## C6H4ClNO2 in P-1, pressure: 1.5 GPa
PET-OMat-S+D3(BJ) (machine-learned potential) results
volume per atom: 10.0 Å3/atom
experiment: C6H4ClNO2 (P-1) at ambient pressure: volume = 11.04 Å³/atom (90 K, diffraction)

## ordered Si0.25Ge0.75 in P3m1, (0001) plane strained biaxially by +3%, remaining dimensions unchanged
HSEsol results
calculated lowest direct bandgap: 0.344 eV

## NaBaVF6 in P312
HSE06 results
calculated bandgap energy: 3.72 eV

## LiO2Br in P42/ncm, -2.4% biaxial strain in the (001) plane
LDA results
remark: doubtful: it relaxed to a cell whose proportions differ from the given one's by over 8%
ΔE vs. the undeformed cell: 3.682 meV atom⁻¹
average in-plane normal stress (+ tensile, − compressive): -2.062 GPa

## MnIrPt6 in I4/mmm
SevenNet-l3i5 (machine-learned potential) results
Hill shear modulus: 76.92 GPa
E_VRH: 210.8 GPa
highest Γ-point phonon frequency of the simulation cell: 202.8 cm^-1
Poisson's ratio (Hill): 0.370
aggregate compressional wave velocity VP: 4.398 km s⁻¹
aggregate shear-wave velocity VS: 1.998 km s⁻¹

## double perovskite Sr2AlTaO6 in Fm-3m, +2% uniaxial strain parallel to [110]
TPSSh results
calculated lowest direct bandgap: 4.487 eV
median of the energy distribution of optical transitions: 10.26 eV

## marcasite FeS2 in Pnnm, -1.2% uniaxial strain along [010]
r2SCAN results
longest Fe–neighbour distance in the first coordination sphere: 2.246 Å
average lateral strain: 0.114 %

## CdS in Cmcm
LDA results
remark: doubtful: it includes the strain energy of another functional's geometry
formation energy per atom: -0.46 eV per atom
experiment: CdS (α (hexagonal), P63mc): formation enthalpy = -162 kJ/mol (298 K)

## Sr2LaRuO6 in P-1
r2SCAN results
calculated bandgap energy: 1.02 eV

## ordered Mg0.25Cd0.25Zn0.5O in R3m
LDA results
formation energy per atom: -1.90 eV per atom

## BiO2 in P42/mnm, initial structure: rutile
RPA@r2SCAN results
formation energy per atom: -0.96 eV per atom

## Mn2Ag5Ga in Pbam
HSE06 results
remark: not the ground state
calculated bandgap energy: 0.00 eV

## CaIrO3-type MgGeO3, (001) biaxial strain, ε = -1%
r2SCAN results
longest Ge–neighbour distance in the first coordination sphere: 1.905 Å
lattice strain perpendicular to the (001) planes: 0.437 %

## CaNiO2 in P4/mmm, pressure: 8 GPa
HSE06 results
remark: doubtful
magnetic moment per atom: 0.00 μB/atom

## ordered Pb3Cd2Se2Te0.5S2.5 in Pm, -3% uniaxial strain parallel to [100]
r2SCAN results
volume per atom: 25.7 Å3/atom

## MnAl2Ga in P63/mmc, spins up-down-up-down
PBEsol results
mean density of states in a window of roughly ±0.4 eV centred on EF: 0.756 states/eV per atom
highest spin magnetic moment among all atomic sites: 1.308 μ_B
energy relative to the solution from a ferromagnetic initial guess: 13.61 meV per Mn atom

## Pt2FeNi in Imm2
HSEsol results
magnetic moment per atom: 1.26 μB/atom

## ZrRuCoAl in F-43m
PBEsol results
mean density of states in a window of roughly ±0.2 eV centred on EF: 0.162 states/eV per atom
Fermi velocity averaged over the Fermi surface: 3.432 10⁵ m/s
Hill shear modulus: 98.10 GPa
E_VRH: 252.1 GPa
C11: 333.4 GPa
C12: 126.2 GPa

## POCl3 in Pmn21
MACE-MPA-0+D3(BJ) (machine-learned potential) results
remark: doubtful: it relaxed to a cell whose proportions differ from the given one's by over 8%
formation energy per atom: -1.27 eV per atom
experiment: POCl3 (phase not stated): formation enthalpy = -1.3035 eV/atom (298 K)

## Ag2CaSiS4 in Pmn21, (001) biaxial strain, ε = +1.5%
r2SCAN results
cell length a: 8.653 Å
lattice parameter b: 6.829 Å
c lattice constant: 6.327 Å
theoretical density: 3.661 g/cm^3
mean nearest-neighbour (NN) spacing: 2.307 Å
shortest S nearest-neighbour distance: 2.127 Å

## MgAg2GeS4 in I-42m
PET-OMat-S (machine-learned potential) results
formation energy per atom: -0.53 eV per atom

## ordered SnCd0.5Hg0.5Se2 in P2/m, constrained to the Sn2CdHgS4 lattice
HSE06 results
mean density of states in a window of roughly ±0.2 eV centred on EF: 0.122 states/eV per atom

## ordered VMn2Ge0.5Si0.5 in P4/mmm, ordering with P4/mmm symmetry, 67% of pairs unlike
PBEsol results
volume per atom: 11.3 Å3/atom

## AgF2H in R-3m, +1% biaxial strain in the (0001) plane
PET-OMat-S+D3(BJ) (machine-learned potential) results
ΔE vs. the undeformed cell: 0.273 meV atom⁻¹
average in-plane normal stress (+ tensile, − compressive): 0.288 GPa